Task: estimate the DFT (r2SCAN) result for Fe2PdAl3 [Pmmm, no. 47].
Answer: cell volume per atom 13.1 Å3/atom

Q: What does DFT (r2SCAN) give for RbSnSb [P63mc, no. 186]?
A: The ΔHf is -0.43 eV per atom.

Q: What does DFT (r2SCAN) give for Y2CoVN4 [Pmmm, no. 47]?
A: The cell volume per atom is 11.8 Å3/atom.

Q: What does r2SCAN+DMFT at 600 K with a fixed double counting give for Y3Fe4Ge2Si4 [Cmmm, no. 65] (double counting: fixed, bands: r2scan, kelvin: 600)?
A: The minimum of the magnetic-ion character at the VBM and at the CBM (DMFT, 0 if gapless or if the gap is set by a wide band) is 0.00 %.

Task: estimate the DFT (r2SCAN) result for VN (10-12) [P63/mmc, no. 194].
Answer: surface formation energy 2.65 J/m²

Q: What does DFT (r2SCAN) give for AlTiTaO6 [P321, no. 150]?
A: The crystallographic density Dx is 6.44 g/cm³, the energy relative to the most stable decomposition products is 1 meV/atom and the cohesive energy per atom is 6.93 eV per atom.

Q: What does r2SCAN+rVV10 give for Ga3P4 [Pmn21, no. 31]?
A: The net spin moment is 0.00 μB per atom.

Task: estimate the r2SCAN+U result for Mn2F5 [Cmmm, no. 65].
Answer: shear modulus 27 GPa and tensile modulus 74 GPa

Q: What does r2SCAN+rVV10 give for the (100) surface of VBi3 [Cmce]?
A: The surface formation energy is 0.28 J/m².

Q: What does DFT (r2SCAN) give for Nb3N4 [C2/m, no. 12]?
A: The net spin moment is 0.00 μB per atom.

Task: estimate the DFT (r2SCAN) result for CaZnSnN2 [P4/nmm, no. 129].
Answer: cell volume per atom 18.0 Å3/atom

Task: estimate the derived from the RPA on formation and cohesion (on r2SCAN's orbitals) result for Ti2NiB3 [Cmcm, no. 63].
Answer: negative of the RPA specific enthalpy of formation 2.674 kJ/g

Task: estimate the r2SCAN+rVV10 result for Nb2O4(SeO3) [P-1] (no spin).
Answer: cell volume per atom 13.2 Å3/atom

Q: What does DFT (r2SCAN) give for CaIn3Ge4 [Im-3m, no. 229]?
A: The cell volume per atom is 22.4 Å3/atom.

Q: What does r2SCAN+rVV10 give for In3NbS6 [P1, no. 1] (remark: the magnetic order is undecided)?
A: The site magnetic moment (max.) is 0.43 μ_B, the magnetisation μ0M is 0.00 T and the E(lowest non-FM order) − E(FM) is -1 meV per magnetic atom.

Q: What does DFT (r2SCAN) give for MoGaSi [Fdd2, no. 43]?
A: The cell volume per atom is 14.3 Å3/atom.

Task: estimate the hybrid DFT (HSE06) result for CsAgF6 [R-3, no. 148].
Answer: net spin moment 0.00 μB per atom

Task: estimate the DFT (r2SCAN) result for Mg2InC [Cmmm, no. 65].
Answer: cell volume per atom 18.1 Å3/atom

Task: estimate the r2SCAN+rVV10 result for CaLa2ZrSe6 [C2/c, no. 15].
Answer: net spin moment 0.00 μB per atom

Q: What does DFT (r2SCAN) give for PrZn3WN5 [P1, no. 1] (remark: 4f levels left out)?
A: The theoretical direct gap Eg^dir is 2.32 eV.

Q: What does DFT (r2SCAN) give for W5AuBi [Pm, no. 6]?
A: The net spin moment is 0.00 μB per atom.

Task: estimate the DFT (r2SCAN) result for HfMnZn2 [I4/mmm, no. 139].
Answer: theoretical bandgap energy 0.00 eV

Task: estimate the r2SCAN+rVV10 result for NiAgZnBi2 [P1].
Answer: cell volume per atom 22.8 Å3/atom

Q: What does hybrid DFT (HSE06) give for Rb6As2TeSe3S4 [Cm, no. 8]?
A: The cell volume per atom is 35.7 Å3/atom.

Q: What does DFT (r2SCAN) give for LaMnPd6 [Fm-3m, no. 225]?
A: The theoretical bandgap energy is 0.00 eV.

Q: What does r2SCAN+U give for CuFeHf2O6 [P21/c, no. 14]?
A: The cell volume per atom is 12.6 Å3/atom.

Q: What does DFT (r2SCAN) give for BaMn2P2 [I4/mmm, no. 139]?
A: The cell volume per atom is 21.3 Å3/atom.
Measurements on BaMn2P2 (I4/mmm) find a volume of 21.29 Å³/atom (diffraction).

Q: What does r2SCAN+U give for CuCrTiO4 [P31m, no. 157] (remark: the magnetic order is undecided)?
A: The net spin moment is 0.05 μB per atom.

Q: What does DFT (r2SCAN) give for In4B [R-3, no. 148]?
A: The net spin moment is 0.00 μB per atom.

Task: estimate the r2SCAN+U result for Co2InAlO6 [P21/c].
Answer: crystallographic density Dx 6.31 g/cm³ and energy relative to the most stable decomposition products 59 meV/atom

Task: estimate the DFT (r2SCAN) result for the (10-14) surface of Mn3Co2 [R-3m].
Answer: work function Φ 3.96 eV

Task: estimate the r2SCAN+rVV10 result for NiPo (102) [P4/nmm, no. 129] (non-spin-polarized).
Answer: surface formation energy 0.42 J/m²